DFT-PBE predicts that In₄PAsSb₂ (P1) has a computed bandgap of 0.00 eV.
GLLB-SC predicts that Pb₂AlBiO₆ (Fm3̄m) (at 4 GPa) has a computed Eg (direct) of 1.962 eV.
PBE+D3(BJ) gives MgCuPBr (R3m) a DOS within ~0.2 eV of EF of 0.292 states/eV per atom and a mean Fermi velocity ⟨vF⟩ of 5.687 10⁵ m/s.
DFT-PBEsol predicts that PtCu₅Sn₆ (C2/m) (+2% isotropic strain within the (001) plane) has an atomic volume of 19.0 Å³ per atom.
MACE-MPA-0 (machine-learned potential) predicts that TiPb₂TaO₆ (P4/mmm) (at 12 GPa) has an atomic volume of 12.4 Å³ per atom.
RPBE predicts that ScPb₂SbO₆ (Imm2) has a computed bandgap of 2.90 eV.
DFT-r2SCAN predicts that YScTa2O8 (P2) (+2% uniaxial strain along [010], other dimensions held) has a computed Eg (direct) of 4.653 eV.
vdW-DF-cx predicts that TaVNb₂O₁₀ (Cm) (at 5 GPa) (remark: doubtful: the cells may differ in a second way, such as a distortion that only some of them made, so their differences needn't come from the stated change) has a harmonic mean of the directional hole effective masses of 2.024 mₑ.
PET-OMat-S (machine-learned potential) gives InBN2 (P3m1) an atomic volume of 10.7 Å³ per atom.
DFT-PBEsol gives ilmenite-type MnGeO₃ (R3̄) (at 5 GPa) a net magnetization of 0.00 Bohr magnetons per atom.
AM05 gives PbBiGaTe₄ (I4̄m2) (remark: doubtful) a DOS within ~0.2 eV of EF of 0.361 states/eV per atom.
DFT-PBE gives MgZnO2 (Pmn21) (-0.8% uniaxial strain along [001]) a computed bandgap of 1.68 eV. Experimentally, MgZnO2 (alloy, P63mc) has a band gap of 4.5 eV (film).